RPBE predicts that a sheet of WSSe in #160 (1-layer) has a theoretical energy band gap of 1.80 eV. When WSSe (R3m) is measured, the optical gap is 1.84 eV (film, 1 layer, photoluminescence band centre).
hybrid DFT (HSE06) gives ZrTiO4 in P2/c a theoretical energy band gap of 4.42 eV. Experimentally, ZrTiO4 (alloy, Pbcn) has a band gap of 3.65 eV (diffuse reflectance at room temperature).
DFT (PBEsol) gives a sheet of WMoS<sub>3</sub>Se in #8 (2-layer) a theoretical energy band gap of 1.05 eV.
PBE+D4 gives a (100)-oriented Al<sub>5</sub>P<sub>2</sub>As<sub>3</sub> surface in #44 (film 7.9 angstroms in thickness) a theoretical energy band gap of 1.30 eV.
DFT (PBEsol) predicts that Ce<sub>3</sub>HfO<sub>8</sub> in #221 has a theoretical energy band gap of 1.92 eV.
DFT (PBEsol) gives the (100) surface of CoCu2 in I4/mmm (6.1 Å film) a theoretical energy band gap of 0.00 eV.
PBE0@PBE predicts that SiGeC<sub>14</sub> in #44 has a theoretical energy band gap of 3.17 eV.
r²SCAN+D3(BJ) gives a sheet of HfSSe in P21/m (1 layer) a theoretical energy band gap of 1.22 eV.
HSE06@PBE gives a (010)-oriented BaPSe<sub>3</sub> surface in #14 (film 8.1 angstroms in thickness) (remark: doubtful: the step to a band edge, which was taken from another method's bands, may not hold here) a theoretical energy band gap of 0.30 eV.
DFT (PBE) gives a (100) film of HfTiO<sub>4</sub> (approx. thickness 8 Å, S instead of the outermost O) a theoretical energy band gap of 2.85 eV.
DFT (r2SCAN) predicts that a (001)-oriented Sr<sub>2</sub>CuO<sub>4</sub> surface in #139 (film 18.1 angstroms in thickness) has a theoretical energy band gap of 0.00 eV.
DFT (PBE) gives FeNi<sub>2</sub>LiAl<sub>2</sub> in #6 a theoretical energy band gap of 0.00 eV.